First-principles data

| Formula | Space group | System | Method | Remark | Result | observed |
|---|---|---|---|---|---|---|
| In7P4As3 | Cm | under biaxial strain of +2.4% in the (001) plane, other dimensions fixed | PBEsol | - | strain energy Es 12.14 meV/atom; average in-plane stress (σxx + σyy)/2 (tensile > 0) 3.180 GPa | - |
| SnGe5Si2 | P3m1 | P3m1 order with 20% unlike pairs | SCAN | - | cell volume per atom 23.5 A^3/atom | - |
| Bi2MnS4 | - | 2D sheet | PBE | - | computed energy gap 0.90 eV | - |
| ordered Hf0.25Zr0.75O2 | I-42m | under biaxial strain of +1.6% in the (110) plane, other dimensions fixed | PBE | - | strain energy Es 5.291 meV/atom; average in-plane stress (σxx + σyy)/2 (tensile > 0) 4.329 GPa | - |
| tetragonal BaTiO3 | P4mm | - | PBE | - | CBM effective mass 0.65 mₑ | electron mass 6.5 m_e |
| InAu2 | P6_3/mmc | - | optB88-vdW | - | cell volume per atom 19.9 A^3/atom | - |
| α-Mg3Sb2 | - | - | SevenNet-l3i5+D3(BJ) (machine-learned potential) | - | G_VRH 14.49 GPa; Young's modulus E in the Hill approximation 39.45 GPa; c11 65.47 GPa; c12 43.82 GPa; c13 31.51 GPa; c33 80.96 GPa | shear modulus 15.7 GPa (resonant ultrasound spectroscopy), Young's modulus 41 GPa (approximate value) |
| WVO4 | Cmmm | - | PBE | - | cell volume per atom 10.9 A^3/atom | - |
| Mg3ZnO4 | Pm-3m | - | MACE-MPA-0+D3(BJ) (machine-learned potential) | - | cell volume per atom 9.5 A^3/atom | - |
| Si2CGe | P3m1 | ε_biax = +2% in the (10-10) plane | PBE | - | cell volume per atom 15.9 A^3/atom | - |
| SnGaAlO5 | P2/m | - | PBE | - | average distance from the Al site to its 6 nearest neighbors 1.974 Å | - |
| cubic diamond (C) | - | ε_biax = -1.5% in the (001) plane | PBEsol | - | strain energy Es 9.524 meV/atom; average in-plane stress (σxx + σyy)/2 (tensile > 0) -18.61 GPa | - |
| MnZnTe2 | Pmmm | - | optB88-vdW | - | magnetic moment per atom 0.00 μB/atom | - |
| Cu2ScAlO4 | C2/m | -1% uniaxial strain along [010] | PBEsol | - | cell volume per atom 11.2 A^3/atom | - |
| PtSnS4 | C2/m | under biaxial strain of +3% in the (001) plane, other dimensions fixed | LDA | - | CBM effective mass 0.42 mₑ | - |
| ordered Zn0.5Hg0.5Te | R3m | ε_biax = +1% in the (0001) plane | Stillinger-Weber (force field) | - | strain energy Es 1.631 meV/atom; average in-plane stress (σxx + σyy)/2 (tensile > 0) 0.845 GPa | - |
| ordered Sn0.5Ge0.5S0.5Se0.5 | Pmc2_1 | ε_biax = +1% in the (001) plane | optB88-vdW | - | computed energy gap 0.82 eV | - |
| CuAl2 | P-3m1 | ε_biax = +4.5% in the (11-20) plane | revTPSS | - | DOS within ~0.2 eV of EF 0.267 states/eV per atom; average vF 10.37 10⁵ m/s | - |
| cubic Laves phase Ir2La | - | under uniaxial strain of +2.4% in the [110] direction | PBE | - | DOS within ~0.2 eV of EF 0.574 states/eV per atom; strain energy Es 6.021 meV/atom; uniaxial tensile stress (negative in compression) 4.162 GPa | - |
| ordered NiSi0.25Ge0.75 | Pm | ε_biax = -2% in the (001) plane | TPSS | - | DOS within ~0.2 eV of EF 0.329 states/eV per atom | - |
| h-BN | P63/mmc | - | HSE06 | - | computed energy gap 4.79 eV | band gap 5.96 eV (hexagonal, quasi-direct) |
| CrVSe2 | C2/m | ε_biax = -1% in the (001) plane | PBEsol | - | magnetic moment per atom 0.00 μB/atom | - |
| ferroelectric NaNO2 | - | under uniaxial strain of -0.8% in the [010] direction | CHGNet 0.3.0 (machine-learned potential) | doubtful: it relaxed to a cell whose proportions differ from the given one's by over 8%; without LO-TO splitting | highest-frequency Γ mode without LO–TO splitting 1282 cm^-1 | unstrained NaNO2 (Imm2): highest zone-centre phonon 1327 cm⁻¹ (powder, Raman) |
| AlGe2TaO6 | Fm-3m | at p = 4 GPa | LDA | - | cell volume per atom 10.8 A^3/atom | - |